Calculated properties

## Hf2ZnN in P63/mmc, (10-11) surface
r2SCAN results
WF: 3.76 eV

## La$_3$Ru$_2$Sn$_3$ in #12
r2SCAN results
atomic volume: 26.1 A^3/atom

## BaPb$_3$O$_4$ in #190, (11-20) facet
r2SCAN results
surface energy σ: 0.42 J/m2

## Sc3GaO6 in R-3
PET-MAD corrected by r²SCAN, by classical dynamics results
Arrhenius barrier E$_{act}$ for O diffusion at a vacancy fraction of 2% on O sites, by MD with a DFT-corrected force field: 0.69 eV
log₁₀ D$_{tr}$ of O (or upper bound) at 1200 K for a vacancy fraction of 2% on its sublattice (classical MD, DFT-corrected potential): -7.25 cm²/s
log O-ion conductivity (or upper bound) at 1200 K with 2% O vacancies: -1.66 log₁₀ of S/cm

## YBi$_2$O$_4$I in #123
r²SCAN+rVV10 results
atomic volume: 18.2 A^3/atom
measured: volume 18.14 Å³/atom (diffraction)

## L12 Cu$_3$Au in #221, (111) facet
BEEF-vdW, on RPBE's structures results
energy of adsorption E$_{ad}$ of sulfur at the BEEF-vdW level: -1.14 eV

## Ta$_3$Ga$_2$N in #213, (110) facet
r2SCAN results
surface energy σ: 1.88 J/m2

## CuInSnS4 in Imma, neutral In vacancy
r2SCAN results
ΔM$_{tot}$ per vacancy: 0.99 μ_B